Computed values

Crystal, Space group, System, Theory, Remark, Result, measured
Li7O2Cl3, #139, -, PET-OMat-S (machine-learned potential), -, bulk modulus 44 GPa, -
Zr2Ti4CuAgN2, I4/mmm, -, PBEsol, -, energy of formation -0.86 eV/atom, -
intermetallic Zr2CoNi, #11, under biaxial strain of -1% in the (001) plane, r2SCAN, -, "density of states within about 0.2 eV of the Fermi level 0.823 states/eV per atom; energy relative to the unstrained cell 1.661 meV/atom; mean in-plane stress, positive in tension -1.589 GPa", -
CdHgZn3Te5 (cadmium mercury zinc telluride), #44, -, Stillinger-Weber (force field), without LO-TO splitting, top optical phonon 269 cm-1, -
SrZnW2O8 (strontium zinc tungsten oxide), #82, -, LDA, -, mean electron mass 0.85 m_e, -
intermetallic TaGaAl2, #139, -, LDA, -, density of states within about 0.2 eV of the Fermi level 0.137 states/eV per atom, -
Cd2Zn3S4Se, #160, -, PBEsol, without LO-TO splitting, top optical phonon 334 cm-1, -
intermetallic SrZn5, #191, -, PBEsol, without LO-TO splitting, top optical phonon 209 cm-1, -
intermetallic HfTiNbAu, #99, -, M06-SX, -, theoretical band gap 0.00 eV, -
copper diselenite, #15, -, r²SCAN+D3(BJ), not the ground state, volume 13.7 Å³/atom, "volume 13.97 Å³/atom (292 K, diffraction)"
RbNiBiF6, P3, -, CHGNet 0.3.0 (machine-learned potential), -, elastic constant C44 7.02 GPa; Poisson's ratio (Hill average) 0.244; longitudinal speed of sound in a polycrystal 2.313 km/s; transverse speed of sound in a polycrystal 1.346 km/s; elastic Debye temperature 166.5 K, -
intermetallic BaCu2In, #166, -, PBEsol, -, density of states within about 0.2 eV of the Fermi level 0.562 states/eV per atom; mean Fermi velocity 5.295 10⁵ m/s; shear modulus (Hill average) 20.16 GPa; Young's modulus (Hill average) 53.25 GPa; elastic constant C11 110.9 GPa; elastic constant C12 54.98 GPa, -
Ir2SbAsSe2, P21, -1.5% uniaxial strain along [001], HSE06, -, theoretical band gap 1.75 eV, -
ordered Cd0.75Zn0.25Te, #6, -, r2SCAN, -, hole mass (harmonic mean over directions) 0.268 m_e, -
CdSnPAs, I212121, -, r²SCAN+D3(BJ)-ATM, -, mean electron mass 0.04 m_e, -
γ-TiCu, -, -, optB88-vdW, -, volume 14.3 Å³/atom, volume 14.22 Å³/atom (diffraction)
BaMg2SbBi, #156, -, r2SCAN, -, hole mass (harmonic mean over directions) 0.219 m_e; shear modulus (Hill average) 25.85 GPa; Young's modulus (Hill average) 63.14 GPa; elastic constant C11 72.70 GPa; elastic constant C12 21.14 GPa, -
ordered Ga0.75Al0.25As, #38, -, MACE-MPA-0 (machine-learned potential), -, volume 23.6 Å³/atom, -
Cd4Mg2Se3STe2, #5, -, PBEsol+D3(BJ), -, hole mass (harmonic mean over directions) 0.245 m_e, -
Ca2SnSe2S, #44, under biaxial strain of +0.75% in the (001) plane, TPSSh, -, theoretical band gap 1.83 eV, -
TiSi2C3, #156, P = 5 GPa, M06-2X, -, theoretical band gap 3.78 eV, -
intermetallic Ti2Ni2InBi, #122, -, PBEsol, -, energy of formation -0.35 eV/atom, -
ordered Sn0.5Ge0.5As, #122, -, optB86b-vdW, -, density of states within about 0.2 eV of the Fermi level 0.291 states/eV per atom, -
Ge2N2O, #36, -, PET-OMAD-S (machine-learned potential), without LO-TO splitting, top optical phonon 874 cm-1, -